Computed values

Crystal & Space group & System & Method & Remark & Result & observed \\
\hline
LuSH & #129 & neutral sulfur vacancy, 24-atom simulation cell & WC & doubtful & net spin magnetic moment per cell 0.222 Bohr magnetons; max. atomic spin moment ms 0.035 Bohr magnetons & - \\
Fe3Sn & - & (0001) film, ≈8 Å thick, Sn → Re substitution at the outermost Sn sites & DFT (PBE) & doubtful & net magnetic moment μ 1.29 μ_B/atom & - \\
ordered Ga0.5Al0.5N & #156 & lead at the aluminum position (site 2 of 2), 1 of 8 replaced & DFT (PBEsol) & - & substitutional energy 6.39 eV & - \\
ordered W0.75Mo0.25O3 & #75 & tantalum at the tungsten position (site 3 of 3), 1 of 6 replaced & MS2 & - & theoretical width of the largest electronic gap close to EF 0.320 eV; theoretical ε(lowest unoccupied) − ε(highest occupied) 0.000 eV & - \\
Zr3NbB8 & #191 & - & PET-MAD-S 1.6 (machine-learned potential) & - & volume 10.0 Å^3/atom & - \\
InGaSb2 & P3m1 & (11-20) surface, 8.9 Å film & DFT (PBE) & - & conduction band minimum below the vacuum level 3.61 eV & - \\
MgHgSe2 & P3m1 & neutral Se vacancy (next to 3 Hg and 1 Mg), 36-atom cell & DFT-LDA & - & average outward displacement of the defect's nearest neighbors -0.192 Å; max. displacement of host atoms 1.310 Å & - \\
diamond-cubic Ge & #227 & neutral germanium self-interstitial, 32-atom simulation cell & RPBE & doubtful: the moment doesn't fit the electron count, so bands are partly filled on this k-mesh & theoretical ε(lowest unoccupied) − ε(highest occupied) 0.000 eV & - \\
Pb3Sn2GeP6 & #157 & - & r2SCAN+D3(BJ) & - & enthalpy of formation 0.05 eV/atom & - \\
ordered AlP0.5As0.25Sb0.25 & #25 & - & BLYP & doubtful & orientationally averaged effective hole mass (harmonic average) 0.397 m₀ & - \\
rutile GeO2(001) slab & - & 7.2 Å thick film & AM05 & doubtful: it includes the strain energy of another functional's geometry & surface energy per unit area 2.19 J/m^2 & - \\
O2-LiCoO2 & P63mc & - & MACE-MPA-0 (machine-learned potential) & - & volume 8.5 Å^3/atom & LiCoO2 (R-3m): volume 8.06 Å³/atom (diffraction) \\
ZnSnO3 & R32 & neutral O vacancy (site 2 of 2), 40-atom cell & DFT (PBE) & - & average outward displacement of the defect's nearest neighbors 0.018 Å; max. displacement of host atoms 0.253 Å & - \\
ordered Na0.5Li0.5S(010) slab & #12 & 11.4 Å thick film & DFT-LDA & - & valence band maximum below the vacuum level 4.71 eV & - \\
TiVO4 & I-4m2 & (100) surface, 3.8 Å film & DFT (PBEsol) & - & work function Φ 4.73 eV & - \\
In2GaPAs2 & #44 & - & PBE+D3 & doubtful: the gap is so narrow that the bands may be inverted & orientationally averaged effective hole mass (harmonic average) 0.047 m₀ & - \\
D022 TaAl3 & I4/mmm & - & DFT (PBEsol) & - & volume 15.6 Å^3/atom & volume 15.75 Å³/atom (293 K, diffraction) \\
Fe2CoNi & #123 & - & DFT-LDA & - & net magnetic moment μ 1.90 μ_B/atom & - \\
HfNbN2 & #187 & - & DFT (PBEsol) & - & average DOS within approximately ±0.4 eV of the Fermi level 0.348 states/eV per atom & - \\
SnSi3O8 & C2 & - & SevenNet-0 (machine-learned potential) & - & volume 16.5 Å^3/atom & - \\
rutile HfO2(001) slab & #136 & 9.7 Å thick film & HSE06@PBE & - & theoretical minimum direct energy gap 5.525 eV & bulk HfO2 (monoclinic, P21/c): smallest direct gap 5.61 eV (powder, 300 K, diffuse reflectance) \\
RbLuS2 & #166 & neutral rubidium self-interstitial, pure-element reservoirs, 28-atom supercell & MACE-MPA-0 (machine-learned potential) & - & defect formation energy 2.52 eV & - \\
SnSi3 & R3m & (11-20) surface, 8.1 Å film, hydrogen-capped & DFT (PBE) & - & conduction band minimum below the vacuum level 3.53 eV & - \\
ZrSn2Se6 & - & sheet & DFT (PBE) & doubtful: the gap is so narrow that the bands may be inverted & orientationally averaged effective hole mass (harmonic average) 0.224 m₀ & - \\